Calculated properties

Pd₃Ti₂ in Cmcm, #63 by DFT-r2SCAN → formation energy -0.63 eV/atom
WNiSrBaO₆ in F4̄3m, #216, -1.6% uniaxial strain along [001] by PET-OMat-S (machine-learned potential) → volume 13.2 Å³/atom
Ga₄ZnCdO₈ in C2/m, #12, -0.5% biaxial strain in the (001) plane by SevenNet-0 (machine-learned potential) → energy relative to the unstrained cell 0.522 meV/atom, mean in-plane stress, positive in tension -1.484 GPa
cubic GeTe in Fm-3m by DFT-PBEsol → volume 25.6 Å³/atom; vs experimental value: volume 26.81 Å³/atom (diffraction)
Sr₂NaSiI in P4mm, #99, +2% uniaxial strain along [001] by DFT-PBEsol → energy relative to the unstrained cell 1.079 meV/atom, uniaxial stress, positive in tension 0.463 GPa
MgPb₂S₂Se in P3m1, #156 by DFT-PBEsol → calculated smallest direct gap 0.571 eV
YSiGeNbO₈ in I4̄m2, #119 by SevenNet-l3i5 (machine-learned potential) → elastic constant C44 76.57 GPa, Poisson's ratio (Hill average) 0.318, longitudinal speed of sound in a polycrystal 7.948 km/s, transverse speed of sound in a polycrystal 4.108 km/s, elastic Debye temperature 600.2 K
PbMgO₂ in P4/nmm, #129, +1.6% uniaxial strain along [001], other dimensions held by GW (G₀W₀@PBE) → calculated smallest direct gap 2.773 eV
Nb₅C₆ in P6₃/mcm, #193 by DFT (LDA) → formation energy -0.12 eV/atom
Co₂PGe in P6̄m2, #187 by PET-OMat-S (machine-learned potential) → lowest optical phonon at the zone centre (negative if imaginary) 164.7 cm⁻¹
CuLi₂CsS₂ in P6̄m2, #187 by DFT-PBEsol → volume 22.0 Å³/atom
TaWS2Se2 in P-6m2, +3% biaxial strain in the (0001) plane, other dimensions held by optB88-vdW → density of states within about 0.2 eV of the Fermi level 0.481 states/eV per atom, energy relative to the unstrained cell 26.26 meV/atom, mean in-plane stress, positive in tension 6.399 GPa